Within GGA-PBE, TiZr2Al in R-3m (+1.6% axial strain in the [11-20] direction) is found to have an atomic volume of 20.0 A^3/atom.
Within GFN1-xTB (tight binding), SnSi3C2Ge2 in Cm (-1% axial strain in the [001] direction) is found to have an atomic volume of 16.9 A^3/atom.
Within GGA-PBE, GeSi5 in P3m1 (at a pressure of 4 GPa) is found to have a length of lattice vector a of 3.843 angstrom, a cell length c of 18.79 angstrom, a calculated density of 2.945 g/cm^3, a ⟨d_NN⟩ of 2.340 angstrom, a min. Ge–1NN distance of 2.365 angstrom and a maximum distance from Ge to its first-shell neighbors of 2.386 angstrom.
When Tl3AsSe3 (R3m) at ambient pressure is measured, the band gap is 1.3 eV. Within r²SCAN, Tl3AsSe3 in R3m (at a pressure of 3 GPa) is found to have a calculated direct gap E_g,dir of 0.499 eV.
Cd2HgSTe2 in Imm2 (-1.6% uniaxial strain along [001]) was studied in PET-OMAD-S (machine-learned potential), where its atomic volume equals 30.9 A^3/atom.
Experiment gives BaMoP2O8 (monoclinic yavapaiite-type, C2/m) an ordered moment of 1.42 μB (for Mo, 1.5 K, neutron powder diffraction). BaMoP2O8 in P-3m1 was studied in r²SCAN, where its density of states within about 0.4 eV of the Fermi energy equals 0.212 states/eV per atom, its DOS spin polarization near E_F equals 100 % and its maximum site-projected spin moment equals 1.118 μB.
CrSbI in P-6m2 was studied in rev-vdW-DF2, where its calculated density equals 5.803 g/cm^3, its ⟨d_NN⟩ equals 2.784 angstrom, its length of lattice vector a equals 3.885 angstrom, its cell length c equals 13.16 angstrom and its Cr-site bond length averaged over the 6 nearest neighbours equals 2.784 angstrom.
HfZrTi2Nb2N6 in P3m1 (-2.4% biaxial strain in the (0001) plane) was studied in GGA-PBEsol, where its length of lattice vector a equals 3.015 angstrom, its cell length c equals 31.04 angstrom, its calculated density equals 8.632 g/cm^3, its ⟨d_NN⟩ equals 2.148 angstrom, its min. Ti–1NN distance equals 2.089 angstrom and its maximum distance from Ti to its first-shell neighbors equals 2.138 angstrom.